Simulation summary

We ran DFT (PBE) on RbPdPS4 (I4/mcm, no. 140) and found that its net spin moment is 0.00 μ_B/atom.
When SrNiSi2 (Cmcm, no. 63) is calculated with DFT (PBE), the volume per atom is 18.5 Å³/atom.
When NaCuZnF6 (R-3) is calculated with DFT (r2SCAN), the calculated direct gap Eg^dir is 1.43 eV.
We ran DFT (PBE) on Nb2O2F3 (C2/c, no. 15) and found that its volume per atom is 13.3 Å³/atom. In the lab, it shows a volume of 12.79 Å³/atom (296 K, diffraction).
We ran r2SCANh on CsRu(PO4)2 (C2/m, no. 12) and found that its calculated direct gap Eg^dir is 1.99 eV and its ρ is 3.80 g/cm3.
We ran DFT (PBE) on Sm2ZrN3 (P-3m1, no. 164) and found that its ρ is 8.22 g/cm3, its energy above the lowest-energy combination of other phases is -8 meV/atom and its D(EF) is 0.21 per eV per atom.
We ran the free ion's multiplets on URu2Si2 (I4/mmm, no. 139) and found that its 300 K effective moment of the f-block ion in the free-ion limit is 3.7 Bohr magnetons.
We ran the filling of voids (a learned potential's choice of filling) on GdNiSi (P-6m2, no. 187) (element: H) and found that its incorporated H content x (atoms/f.u.) is 1.
We ran r2SCAN+rVV10 on Ca4SbAsO (I4mm, no. 107) and found that its ρ is 3.69 g/cm3, its energy above the lowest-energy combination of other phases is 2 meV/atom and its cohesive energy Ec is 4.44 eV per atom.
We ran r2SCAN+rVV10 on ZrBr2 (P6_3/mmc, no. 194) and found that its calculated direct gap Eg^dir is 1.47 eV.
We ran DFT (r2SCAN) on Ca2PbO4 (Pbam, no. 55) and found that its ρ is 6.04 g/cm3, its energy above the lowest-energy combination of other phases is -41 meV/atom and its cohesive energy Ec is 4.98 eV per atom.
When Ba2Cd(BO3)2 (R-3m, no. 166) is calculated with DFT (r2SCAN), the formation energy per atom is -2.69 eV per atom.
When Cs2InAlH6 (Cmcm, no. 63) is calculated with hybrid DFT (HSE06), the calculated Eg is 1.38 eV.
When Cu2Sb-type MnAlGe is calculated with DFT (PBE), the bulk modulus B0 is 117 GPa.
When HfZrO2S2 (R3m, no. 160) is calculated with G₀W₀@r2SCAN, the minimum over k of Ec(k) − Ev(k) in r2SCAN-based G0W0 is 2.81 eV and the Eg,dir − Eg (G0W0 on r2SCAN) is 0.74 eV.
We ran PBE0 on Ba2Zr3F16 (P-1, no. 2) and found that its net spin moment is 0.00 μ_B/atom.
We ran r2SCAN+rVV10 on RbCa(OH)3 (R3c) and found that its net spin moment is 0.00 μ_B/atom.
We ran r2SCAN+rVV10 on B20 RuSi and found that its bulk modulus B0 is 230 GPa.
We ran an optimally tuned hybrid with spin-orbit coupling on enargite-type Cu3PS4 and found that its calculated Eg is 2.52 eV.
We ran DFT (r2SCAN) on Hf3Zr2Pb2C4 (R-3m, no. 166) and found that its volume per atom is 16.5 Å³/atom.
We ran r2SCAN+rVV10 on Cs2SrCaBi2 (Pccm, no. 49) and found that its net spin moment is 0.00 μ_B/atom.
We ran PET-OMat, by classical dynamics on W2MnB2 (P4/mbm, no. 127) (element: Mn, temperature: 1600, vacancies: 4) (remark: an upper limit) and found that its log₁₀ D*(Mn) (value or upper bound, 1600 K, 4% Mn vacancies, uMLIP MD) is -7.37 cm²/s.
When MnVO4 (C2/c, no. 15) is calculated with r2SCAN+U+rVV10, the net spin moment is 0.00 μ_B/atom.
We ran DFT (PBEsol) on Th5Pt2In4 (Pbam, no. 55) and found that its net spin moment is 0.00 μ_B/atom.